DFT results

Compound & Symmetry & Case & Method & Remark & Result & experiment \\
\hline
Ga2AlBAs4 & P-42m, No. 111 & - & LDA & - & softest optical mode frequency at q = 0 (negative if unstable) 78.54 1/cm & - \\
LaSeCl & F-43m & - & evGW@r2SCAN & - & calculated VBM–CBM gap 5.12 eV & - \\
CaH4O2BrCl & Imm2 & - & MACE-MPA-0 (machine-learned potential) & - & mean atomic volume 18.6 Å³/atom & - \\
palladium platinum germanide (PdPt5Ge3) & Amm2, No. 38 & - & r2SCAN+rVV10 & doubtful: it includes the strain energy of another functional's geometry & ΔH_mix relative to Pt2Ge (P-62m) and Pd2Ge (P-62m) -21.54 meV per atom & - \\
hafnium tantalum vanadium nitride (Hf2TaV3N6) & R32, No. 155 & - & PBEsol & without LO-TO splitting & highest Γ-point phonon frequency 680 1/cm & - \\
Y4PSbBi2 & P2/m & - & PET-MAD-S 1.6 (machine-learned potential) & - & G_Hill 36.46 GPa; polycrystalline Young's modulus (Hill) 90.54 GPa; highest Γ-point phonon frequency of the simulation cell 235.4 1/cm; Poisson's ratio (Hill) 0.242; longitudinal sound speed in the polycrystalline material 4.002 km s⁻¹; polycrystalline transverse sound velocity 2.336 km s⁻¹ & - \\
CdGaSbTe & R3m, No. 160 & (0001) plane strained biaxially by +2.25% & B3PW91 & - & total energy per atom referenced to zero strain 7.963 meV per atom; mean biaxial stress (tension positive) 2.085 GPa & - \\
HBr phase III & Cmc21 & at 0.5 GPa & r2SCAN+D3(BJ) & without LO-TO splitting & highest Γ-point phonon frequency 2279 1/cm & - \\
Lu2Zr2S7 & Fd-3m & - & PBEsol & without LO-TO splitting & highest Γ-point phonon frequency 407 1/cm & - \\
Mg4Te5O3 & R3 & - & rMS-RPBEl & doubtful: the cell and its end members may not have kept one structure & ΔH_mix relative to MgO2 (Pa-3) and MgTe2 (Pa-3) 88.93 meV per atom & - \\
potassium tantalum niobium oxide (K2TaNbO6) & R3m, No. 160 & - & PBEsol & - & mean atomic volume 12.7 Å³/atom & - \\
WCo3 intermetallic & I4/mmm, No. 139 & - & PET-OMat-S (machine-learned potential) & - & mean atomic volume 11.7 Å³/atom & WCo3 (P63/mmc): volume = 11.69 Å³/atom (diffraction) \\
ZnSc2SeS3 & Cm, No. 8 & - & PBEsol & - & polycrystalline transverse sound velocity 1.655 km s⁻¹; Debye temperature ΘD from the average sound velocity 190.1 K & - \\
Sc3CoIn2 intermetallic & P4/mmm, No. 123 & - & HSE06 & without LO-TO splitting & highest Γ-point phonon frequency 263 1/cm & - \\
AgYScAl intermetallic & F-43m, No. 216 & - & rSCAN & - & mean atomic volume 22.0 Å³/atom & - \\
Ga3P2As & I-4m2, No. 119 & (001) plane strained biaxially by -3% & HSE06 & - & mean atomic volume 20.4 Å³/atom & - \\
CsNaLa2O4 & P-6m2 & - & PBEsol & - & E_form -2.67 eV per atom & - \\
sodium zinc arsenate (NaZnAsO4) & I-4, No. 82 & uniaxial strain ∥ [100]: +1% & LDA & - & mean atomic volume 13.2 Å³/atom & - \\
Ga5P2AsSb2 & R3m & - & r2SCAN & - & mean atomic volume 24.1 Å³/atom & - \\
rutile tin(IV) oxide & P4_2/mnm, No. 136 & uniaxial strain ∥ [001]: +2.4% & GW (G0W0@r2SCAN) & - & calculated minimum vertical band gap 2.735 eV & SnO2 (P42/mnm): band gap = 3.7 eV (n-type) \\
Mg2Cd3SSe4 & Imm2, No. 44 & - & r2SCAN & - & length of lattice vector a 4.251 angstrom; lattice parameter b 21.21 angstrom; unit cell dimension c 6.007 angstrom; ρ_calc 4.500 g/cc; mean nearest-neighbour (NN) spacing 2.563 angstrom & - \\
zinc-blende aluminium arsenide & - & (110) plane strained biaxially by +1.5% & rSCAN & - & calculated minimum vertical band gap 2.260 eV & unstrained AlAs (F-43m): smallest direct gap = 3.02 eV (300 K) \\
gold tin antimonide (AuSnSb) & P3m1, No. 156 & - & vdW-DF-cx & - & incompressibility 69 GPa & - \\
Pb3SnSeTe3 & P4/mmm, No. 123 & - & GAM & doubtful: the gap is so narrow that the bands may be inverted & direction-averaged hole mass mh (harmonic mean) 0.143 m0 & - \\
magnesium cadmium sulfide (MgCd2S3) & P3m1, No. 156 & (0001) plane strained biaxially by -3% & MACE-MPA-0 (machine-learned potential) & - & total energy per atom referenced to zero strain 13.08 meV per atom; mean biaxial stress (tension positive) -2.839 GPa & - \\
lithium lanthanum scandium telluride (Li2LaScTe4) & P2/m, No. 10 & - & r2SCAN & doubtful & static εr 31.3 & - \\
In3GaSb4 & R3m & - & r2SCAN & - & density of electronic states g(E) within roughly 0.2 eV on either side of the Fermi level 0.028 states/eV per atom & - \\
Mg2Zn2S3Te & Amm2, No. 38 & under uniaxial strain of -3.6% in the [010] direction, other dimensions fixed & r2SCAN+D3(BJ) & - & calculated minimum vertical band gap 1.700 eV & - \\
ZnNbPt2 intermetallic & P4/mmm, No. 123 & - & LDA & - & E_form -0.68 eV per atom & - \\
hcp gold & - & - & PBEsol & - & density of electronic states g(E) within roughly 0.2 eV on either side of the Fermi level 0.298 states/eV per atom; mean Fermi speed 12.89 10⁵ m/s & - \\
stannite-type Cu2HgSnTe4 & - & +1.5% [110]/[001] shear strain & r2SCAN & - & total energy per atom referenced to zero strain 0.596 meV per atom; τ 0.418 GPa & - \\
Be3Zn3Se5Te & P3m1, No. 156 & - & r2SCAN-L & - & E_form -0.71 eV per atom & - \\